compound  symmetry  case  functional  remark  result  lab value
orthorhombic PdB  Cmcm, no. 63  -  r²SCAN-L  doubtful: it relaxed to a cell whose proportions differ from the given one's by over 8%  D(E) averaged from about 0.2 eV below to about 0.2 eV above EF 0.355 states/eV per atom; average band velocity magnitude at EF 6.399 10⁵ m/s  -
rhombohedral Mo2SSe2Te  R3m, no. 160  +2.4% biaxial strain in the (0001) plane  HSE06+D3(BJ)  -  computed VBM–CBM gap 0.36 eV  -
BaSrBi2O2Te3  Cm  on the lattice of BaSrBi2O2Se3  DFT-HSE06  -  computed lowest direct bandgap 1.619 eV  -
cubic MgTi3N  Pm-3m, no. 221  -  PET-OMAD-S (machine-learned potential)  without LO-TO splitting  maximum zone-center phonon frequency (no LO-TO splitting) 623 cm⁻¹  -
monoclinic VAu4  C2/m, no. 12  -  DFT-HSE06  -  volume per atom 17.2 Å3/atom  -
orthorhombic Mg3SSeTe  Imm2, no. 44  -  DFT-PBEsol  without LO-TO splitting  maximum zone-center phonon frequency (no LO-TO splitting) 327 cm⁻¹  -
monoclinic Mg3ZnS3Te  Pm, no. 6  -  DFT-r2SCAN  -  formation enthalpy -1.35 eV per atom  -
orthorhombic CdB2O4 (cadmium metaborate)  Cccm, no. 66  +1.6% uniaxial strain along [100], other dimensions held  DFT-r2SCAN  -  static εr 10.6  -
monoclinic NiFe5  P2/m, no. 10  -  HISS  -  volume per atom 12.8 Å3/atom  -
rhombohedral MgGe2Zn4O7  R3m, no. 160  -  DFT-r2SCAN  -  computed lowest direct bandgap 0.865 eV  -
SrPtSb2  Cmmm  -  PET-OMAD-S (machine-learned potential)  -  Hill shear modulus 23.13 GPa; E_Hill 61.22 GPa; Hill-averaged Poisson ratio 0.323; polycrystalline longitudinal elastic wave velocity vl 3.297 km/s; vt (polycrystal) 1.685 km/s; Debye temperature ΘD from the average sound velocity 187.8 K  -
rhombohedral Ga3AlPAs3  R3m, no. 160  at 6 GPa  B3PW91  -  computed VBM–CBM gap 2.43 eV  -
Ta3Ru  Immm  -  DFT-r2SCAN  -  wavenumber of the lowest-lying optical phonon at the Brillouin zone centre (negative if imaginary) 130.1 cm⁻¹  -
rhombohedral AlPbP  R3m, no. 160  -  SevenNet-0 (machine-learned potential)  -  volume per atom 26.0 Å3/atom  -
tetragonal LaIr2Ga2  I4/mmm, no. 139  -  DFT-r2SCAN  -  formation enthalpy -0.82 eV per atom  -
cubic Tl3TaS4  I-43m, no. 217  -  DD-RSH-CAM  -  computed VBM–CBM gap 3.34 eV  band gap 2.7 eV (optical absorption edge)
rhombohedral LaAlO3  R-3c  +1.2% uniaxial strain along [1-100]  r²SCAN50+SOC  -  computed lowest direct bandgap 8.312 eV  unstrained LaAlO3 (R-3c): band gap 5.6 eV (single crystal, optical measurement)
tetragonal Co2PtPdSi2  P4mm, no. 99  +2.25% uniaxial strain along [110]  PET-OMat-S (machine-learned potential)  without LO-TO splitting  maximum zone-center phonon frequency (no LO-TO splitting) 422 cm⁻¹  -
orthorhombic AlNbO4 (aluminum niobate)  Cmmm, no. 65  -1% biaxial strain in the (100) plane  DFT-HSE06  -  cell parameter a 6.370 Å; length of lattice vector b 6.425 Å; lattice parameter c 2.947 Å; ρ 5.064 g/cm3; mean nearest-neighbour (NN) spacing 1.924 Å; shortest Al–neighbor distance in the first coordination shell 1.916 Å  -
monoclinic Zn2CdHgS3Se  Pm, no. 6  -  DFT-HSE06  without LO-TO splitting  maximum zone-center phonon frequency (no LO-TO splitting) 309 cm⁻¹  -
rhombohedral Ti2Pt2GeSi  R3m, no. 160  -0.75% uniaxial strain along [0001]  DFT-PBEsol  -  computed lowest direct bandgap 1.188 eV  -
orthorhombic Ag2GeS3  Cmc21, no. 36  -  DFT-PBEsol  without LO-TO splitting  maximum zone-center phonon frequency (no LO-TO splitting) 402 cm⁻¹  -
Hf2SnS3Se3  P3m1  +3% biaxial strain in the (0001) plane, other dimensions held  rVV10  -  ΔE vs. the undeformed cell 18.71 meV atom⁻¹; average in-plane stress (tensile positive) 3.818 GPa  -
SnGeSi6  P-42m  -1.2% biaxial strain in the (001) plane  GFN1-xTB (tight binding)  -  volume per atom 23.0 Å3/atom  -